* AgCuZn4 (space group C2/m), -4.5% isotropic strain within the (100) plane: PBEsol N(E) within ~0.2 eV of EF 0.210 states/eV per atom, energy difference ΔE with respect to the unstrained lattice 24.70 meV/atom, average in-plane stress (σxx + σyy)/2 (tensile > 0) -5.195 GPa
* Zr3C4 (space group Immm), cell parameters taken from Zr3B4: r2SCAN N(E) within ~0.2 eV of EF 0.311 states/eV per atom
* Ru2CoNiAl4 (space group P4mm): HSE12 N(E) within ~0.2 eV of EF 0.210 states/eV per atom
* Mg4CuGa (space group I422), +2.4% isotropic strain within the (110) plane: r2SCAN-L N(E) within ~0.2 eV of EF 0.354 states/eV per atom
* Zr4CN3 (space group Cmmm): revTPSS N(E) within ~0.2 eV of EF 0.296 states/eV per atom
* ZrCu2Sn (space group P6_3/mmc), -1.2% isotropic strain within the (0001) plane: r2SCAN N(E) within ~0.2 eV of EF 0.173 states/eV per atom, energy difference ΔE with respect to the unstrained lattice 4.472 meV/atom, average in-plane stress (σxx + σyy)/2 (tensile > 0) -3.374 GPa
* Pt4Cu3Al (space group I4/mmm), (001) plane strained biaxially by +2%, remaining dimensions unchanged: PBEsol N(E) within ~0.2 eV of EF 0.398 states/eV per atom, energy difference ΔE with respect to the unstrained lattice 14.53 meV/atom, average in-plane stress (σxx + σyy)/2 (tensile > 0) 8.258 GPa
* CdCoO2 (space group P4/mmm): PBEsol N(E) within ~0.2 eV of EF 1.123 states/eV per atom, avg. Fermi velocity vF 1.041 10⁵ m/s, spin polarization ratio near the Fermi energy -95.65 %, isotropic shear modulus μ (Hill approximation) 38.19 GPa, Young's modulus (Voigt–Reuss–Hill average) 106.5 GPa, elastic stiffness c11 225.9 GPa
* CrRu2MoN4 (space group P-3m1): PBEsol N(E) within ~0.2 eV of EF 0.943 states/eV per atom
* TaHf2Cr4Mo (space group Pmmm): r2SCAN N(E) within ~0.2 eV of EF 1.067 states/eV per atom
* Zr3TiTa2Ge4 (space group Amm2): r2SCAN N(E) within ~0.2 eV of EF 0.406 states/eV per atom
* Zr2Si (space group I4/mcm): PBEsol N(E) within ~0.2 eV of EF 0.512 states/eV per atom
* RuCu3Al6 (space group P3m1): PBEsol N(E) within ~0.2 eV of EF 0.205 states/eV per atom
* Cr3Au5 (space group Cmmm), (001) plane strained biaxially by +3%, remaining dimensions unchanged: PBEsol (remark: not the ground state) N(E) within ~0.2 eV of EF 0.741 states/eV per atom, spin polarization ratio near the Fermi energy 48.67 %, highest spin magnetic moment among all atomic sites 3.656 μ_B, energy difference ΔE with respect to the unstrained lattice 24.45 meV/atom, average in-plane stress (σxx + σyy)/2 (tensile > 0) 7.659 GPa
* L21 MnPd2In: LDA (VWN) N(E) within ~0.2 eV of EF 0.491 states/eV per atom, avg. Fermi velocity vF 6.747 10⁵ m/s, spin polarization ratio near the Fermi energy -23.92 %, highest spin magnetic moment among all atomic sites 3.833 μ_B; vs experiment: ordered moment = 4.3 μB (powder, for Mn, neutron diffraction)
* Cr3C2 (space group P4/mbm), (110) plane strained biaxially by +1.5%, remaining dimensions unchanged: PBEsol N(E) within ~0.2 eV of EF 0.968 states/eV per atom, energy difference ΔE with respect to the unstrained lattice 8.852 meV/atom, average in-plane stress (σxx + σyy)/2 (tensile > 0) 11.18 GPa
* Y3IrAl3SnGe (space group P-6), uniaxially strained by +1.5% along [11-20]: WC N(E) within ~0.2 eV of EF 0.270 states/eV per atom
* MgZr4N5 (space group Immm): HSE06 N(E) within ~0.2 eV of EF 0.203 states/eV per atom
* BaIrO2 (space group Cmcm), -1% isotropic strain within the (010) plane: PBEsol N(E) within ~0.2 eV of EF 0.382 states/eV per atom, energy difference ΔE with respect to the unstrained lattice 2.077 meV/atom, average in-plane stress (σxx + σyy)/2 (tensile > 0) -1.857 GPa
* MoW6 (space group C2/m), 3 GPa: SCAN N(E) within ~0.2 eV of EF 0.441 states/eV per atom
* Ag3Cu3Ga2 (space group Pmmm), on the lattice of Pd3Cu3Ga2: LDA N(E) within ~0.2 eV of EF 0.259 states/eV per atom
* IrRhNi2Al4 (space group R-3m): LDA N(E) within ~0.2 eV of EF 0.547 states/eV per atom
* SrCaPt4Sb4 (space group P4mm), +3% isotropic strain within the (001) plane: WC (remark: doubtful) N(E) within ~0.2 eV of EF 0.514 states/eV per atom
* WB4 (space group Immm), +1.12% [100]/[010] shear strain: LDA N(E) within ~0.2 eV of EF 0.094 states/eV per atom